{"formula": "CdYZn₄", "sg": "P6/mmm, #191", "case": "on the lattice of MgYZn4", "xc": "DFT-PBEsol", "phonon contribution to the basal-plane electrical resistivity at room temperature [uOhm cm]": 27.45, "phonon-limited electrical resistivity ρc at room temperature [uOhm cm]": 25.73, "electron-phonon coupling constant λ": 0.786, "mean free path of electrons at room temperature [nm]": 4.811}
{"formula": "YAu₂", "sg": "I4/mmm, #139", "xc": "DFT-PBEsol", "phonon contribution to the basal-plane electrical resistivity at room temperature [uOhm cm]": 11.09, "phonon-limited electrical resistivity ρc at room temperature [uOhm cm]": 9.038, "electron-phonon coupling constant λ": 0.203, "mean free path of electrons at room temperature [nm]": 15.90}
{"formula": "ordered ZrCuGe₀.₅Si₀.₅Sb", "sg": "P4̄m2, #115", "xc": "DFT-r2SCAN", "phonon contribution to the basal-plane electrical resistivity at room temperature [uOhm cm]": 20.76, "phonon-limited electrical resistivity ρc at room temperature [uOhm cm]": 84.07, "electron-phonon coupling constant λ": 0.221, "mean free path of electrons at room temperature [nm]": 13.27}
{"formula": "Sc₂Al₃", "sg": "P4/m, #83", "xc": "DFT-r2SCAN", "phonon contribution to the basal-plane electrical resistivity at room temperature [uOhm cm]": 40.84, "phonon-limited electrical resistivity ρc at room temperature [uOhm cm]": 29.11, "electron-phonon coupling constant λ": 0.299, "mean free path of electrons at room temperature [nm]": 6.832}
{"formula": "LaRu2Si2B", "sg": "P4/mmm", "case": "on the lattice of LaRu2Al2B", "xc": "DFT-PBEsol", "phonon contribution to the basal-plane electrical resistivity at room temperature [uOhm cm]": 50.66, "phonon-limited electrical resistivity ρc at room temperature [uOhm cm]": 23.80, "electron-phonon coupling constant λ": 0.511, "mean free path of electrons at room temperature [nm]": 5.265}
{"formula": "HfS", "sg": "P6₃/mmc, #194", "xc": "DFT-r2SCAN", "remark": "doubtful: two programs disagree under PBEsol", "phonon contribution to the basal-plane electrical resistivity at room temperature [uOhm cm]": 31.40, "electron-phonon coupling constant λ": 0.485}
{"formula": "BaZnGaSn₂", "sg": "I4̄m2, #119", "xc": "DFT-r2SCAN", "phonon contribution to the basal-plane electrical resistivity at room temperature [uOhm cm]": 21.34, "phonon-limited electrical resistivity ρc at room temperature [uOhm cm]": 135.9, "electron-phonon coupling constant λ": 0.396, "mean free path of electrons at room temperature [nm]": 10.25}
{"formula": "fcc Au", "case": "-3% biaxial strain in the (111) plane", "xc": "DFT-PBEsol", "phonon contribution to the basal-plane electrical resistivity at room temperature [uOhm cm]": 1.964, "phonon-limited electrical resistivity ρc at room temperature [uOhm cm]": 2.534, "electron-phonon coupling constant λ": 0.161, "mean free path of electrons at room temperature [nm]": 40.47, "experimental value": "unstrained Au (Fm-3m): resistivity = 2.4 μΩ cm (bulk value), resistivity = 2.214 μΩ cm (polycrystal, 293 K, handbook value), electron–phonon coupling constant = 0.13 (femtosecond pump-probe reflectivity)"}
{"formula": "La3Al4Ge2", "sg": "P-62m", "xc": "DFT-r2SCAN", "remark": "doubtful", "phonon contribution to the basal-plane electrical resistivity at room temperature [uOhm cm]": 108.3, "phonon-limited electrical resistivity ρc at room temperature [uOhm cm]": 27.89, "electron-phonon coupling constant λ": 0.232, "mean free path of electrons at room temperature [nm]": 8.862}
{"formula": "Ti₃C₂", "sg": "P3̄m1, #164", "xc": "DFT-r2SCAN", "phonon contribution to the basal-plane electrical resistivity at room temperature [uOhm cm]": 33.33, "phonon-limited electrical resistivity ρc at room temperature [uOhm cm]": 94.63, "electron-phonon coupling constant λ": 0.608, "mean free path of electrons at room temperature [nm]": 4.908}
{"formula": "Ti₂AuZn", "sg": "I4/mmm, #139", "case": "on the lattice of Ti2PdZn", "xc": "DFT-PBEsol", "phonon contribution to the basal-plane electrical resistivity at room temperature [uOhm cm]": 17.16, "phonon-limited electrical resistivity ρc at room temperature [uOhm cm]": 28.98, "electron-phonon coupling constant λ": 0.571, "mean free path of electrons at room temperature [nm]": 4.003}
{"formula": "RuNi₃Si₈", "sg": "Pm3̄m, #221", "case": "+1.6% biaxial strain in the (001) plane", "xc": "DFT-PBEsol", "phonon contribution to the basal-plane electrical resistivity at room temperature [uOhm cm]": 12.91, "phonon-limited electrical resistivity ρc at room temperature [uOhm cm]": 13.68, "electron-phonon coupling constant λ": 0.236, "mean free path of electrons at room temperature [nm]": 16.46}
{"formula": "Ti₄AlN₂S", "sg": "P6̄m2, #187", "case": "on the lattice of Ti4AlC2S", "xc": "DFT-r2SCAN", "phonon contribution to the basal-plane electrical resistivity at room temperature [uOhm cm]": 32.06, "phonon-limited electrical resistivity ρc at room temperature [uOhm cm]": 79.43, "electron-phonon coupling constant λ": 0.516, "mean free path of electrons at room temperature [nm]": 3.883}
{"formula": "LaZr3Al8", "sg": "P3m1", "xc": "DFT-PBEsol", "remark": "doubtful", "phonon contribution to the basal-plane electrical resistivity at room temperature [uOhm cm]": 48.98, "phonon-limited electrical resistivity ρc at room temperature [uOhm cm]": 51.51, "electron-phonon coupling constant λ": 0.215, "mean free path of electrons at room temperature [nm]": 6.609}
{"formula": "HfCoP", "sg": "P6̄2m, #189", "xc": "DFT-PBEsol", "remark": "doubtful", "phonon contribution to the basal-plane electrical resistivity at room temperature [uOhm cm]": 115.7, "phonon-limited electrical resistivity ρc at room temperature [uOhm cm]": 113.9, "electron-phonon coupling constant λ": 0.330, "mean free path of electrons at room temperature [nm]": 2.714}
{"formula": "CaRh₂Ge₂", "sg": "I4/mmm, #139", "xc": "DFT-r2SCAN", "phonon contribution to the basal-plane electrical resistivity at room temperature [uOhm cm]": 16.99, "phonon-limited electrical resistivity ρc at room temperature [uOhm cm]": 8.953, "electron-phonon coupling constant λ": 0.212, "mean free path of electrons at room temperature [nm]": 14.53}
{"formula": "TiIrSi", "sg": "P-62m", "xc": "DFT-PBEsol", "remark": "doubtful", "phonon contribution to the basal-plane electrical resistivity at room temperature [uOhm cm]": 244.9, "phonon-limited electrical resistivity ρc at room temperature [uOhm cm]": 94.41, "electron-phonon coupling constant λ": 0.707, "mean free path of electrons at room temperature [nm]": 1.334}
{"formula": "SrCoSi₆", "sg": "P4/mmm, #123", "xc": "DFT-r2SCAN", "phonon contribution to the basal-plane electrical resistivity at room temperature [uOhm cm]": 20.85, "phonon-limited electrical resistivity ρc at room temperature [uOhm cm]": 113.5, "electron-phonon coupling constant λ": 0.579, "mean free path of electrons at room temperature [nm]": 7.797}
{"formula": "AlB2-type TaB2", "sg": "P6/mmm", "xc": "DFT-r2SCAN", "phonon contribution to the basal-plane electrical resistivity at room temperature [uOhm cm]": 12.08, "phonon-limited electrical resistivity ρc at room temperature [uOhm cm]": 11.90, "electron-phonon coupling constant λ": 1.130, "mean free path of electrons at room temperature [nm]": 5.511, "experimental value": "resistivity = 14 μΩ cm (298 K, probably sintered sample), resistivity = 14 μΩ cm (295 K, handbook value)"}
{"formula": "Zr₂PdZn₃In₂", "sg": "P4̄m2, #115", "case": "on the lattice of Zr2PdCu3In2", "xc": "DFT-PBEsol", "phonon contribution to the basal-plane electrical resistivity at room temperature [uOhm cm]": 82.62, "phonon-limited electrical resistivity ρc at room temperature [uOhm cm]": 77.22, "electron-phonon coupling constant λ": 0.846, "mean free path of electrons at room temperature [nm]": 3.001}
{"formula": "BaNiCuSi", "sg": "P6̄m2, #187", "xc": "DFT-r2SCAN", "phonon contribution to the basal-plane electrical resistivity at room temperature [uOhm cm]": 14.10, "phonon-limited electrical resistivity ρc at room temperature [uOhm cm]": 219.8, "electron-phonon coupling constant λ": 0.378, "mean free path of electrons at room temperature [nm]": 6.891}
{"formula": "Hf₃NbC₂Si₂", "sg": "P3m1, #156", "xc": "DFT-r2SCAN", "phonon contribution to the basal-plane electrical resistivity at room temperature [uOhm cm]": 40.91, "phonon-limited electrical resistivity ρc at room temperature [uOhm cm]": 63.59, "electron-phonon coupling constant λ": 0.798, "mean free path of electrons at room temperature [nm]": 3.404}
{"formula": "Y₂Rh₃Ge", "sg": "R3̄m, #166", "xc": "DFT-PBEsol", "phonon contribution to the basal-plane electrical resistivity at room temperature [uOhm cm]": 39.68, "phonon-limited electrical resistivity ρc at room temperature [uOhm cm]": 15.43, "electron-phonon coupling constant λ": 0.444, "mean free path of electrons at room temperature [nm]": 5.668}
{"formula": "Zr3Cu4Ge2", "sg": "P-62m", "xc": "DFT-r2SCAN", "remark": "doubtful", "phonon contribution to the basal-plane electrical resistivity at room temperature [uOhm cm]": 81.70, "phonon-limited electrical resistivity ρc at room temperature [uOhm cm]": 73.87, "electron-phonon coupling constant λ": 0.295, "mean free path of electrons at room temperature [nm]": 5.145}